At the PET-OMAD-S (machine-learned potential) level, tetragonal BaTiO₃ (P4mm) (biaxial ε_∥ = +2.4%, (100) plane) shows a V/N of 13.1 Å3/atom. When unstrained BaTiO3 (P4mm) is measured, the volume is 12.86 Å³/atom (diffraction).

According to LAK, TiO₂ (titanium oxide) (Fd3̄m) (biaxial ε_∥ = +1.2%, (001) plane) has a V/N of 25.0 Å3/atom. As measured, unstrained TiO2 (P42/mnm) has a volume of 10.41 Å³/atom (diffraction).

At the rVV10 level, CaPd₂P₂ (calcium palladium phosphide) (I4/mmm) shows a V/N of 17.4 Å3/atom.

According to MACE-MPA-0+D3(BJ) (machine-learned potential), Sr₂PbZrO₆ (strontium lead zirconium oxide) (P4/mmm) has a V/N of 15.0 Å3/atom.

According to r2SCAN, CsMgBr₃ (cesium magnesium bromide) (P6₃/mmc) has a V/N of 33.3 Å3/atom.

At the PET-OMat-S (machine-learned potential) level, TaWCN (P6̄) shows a V/N of 11.5 Å3/atom.

According to PET-OMAD-S+D3(BJ) (machine-learned potential), KNbO3 (Amm2) (-2% uniaxial strain along [100]) has a V/N of 12.5 Å3/atom. In experiments on unstrained KNbO3 (Amm2), the volume is 12.94 Å³/atom (diffraction).

According to PBEsol, CrTiHfN3 (Imm2) (+1% biaxial strain in the (001) plane) has a V/N of 10.0 Å3/atom.